Simulation summary

We ran r2SCAN on orthorhombic InSc2O (No. 63) and found that its E_form is -1.9 eV atom⁻¹.
When the (011) surface plane of triclinic Ga2Zn3CdAg2S8 (No. 1) is calculated with r2SCAN+rVV10, the surface energy is 0.5 J m-2.
When orthorhombic Cd2HgSeS2 (No. 36) is calculated with r2SCAN+rVV10, the G is 14 GPa and the elastic modulus (E) is 40 GPa.
Experiment gives LiTaO3 (R3c) a formation enthalpy of -1416 kJ/mol, or -2.935 eV/atom (rhombohedral, powder, 298 K, oxide melt solution calorimetry with thermochemical cycle). When ferroelectric lithium tantalate (No. 161) is calculated with PBE0, the E_form is -2.8 eV atom⁻¹.
When the (021) surface of Tl4GeS4 (Cc) is calculated with r2SCAN+rVV10, the surface energy is 0.3 J m-2.
We ran r2SCAN on tetragonal Al2In2Ba (No. 139) and found that its calculated band gap is 0.0 eV.
We ran a fit to the RPA's screening (on r2SCAN's bands) on trigonal Mg2SrSb2 (No. 164) and found that its range-separation parameter μ is 1.12 Å⁻¹.
We ran r2SCAN on tetragonal BaRb4OF4 (No. 87) and found that its magnetic moment per atom is 0.0 Bohr magnetons per atom.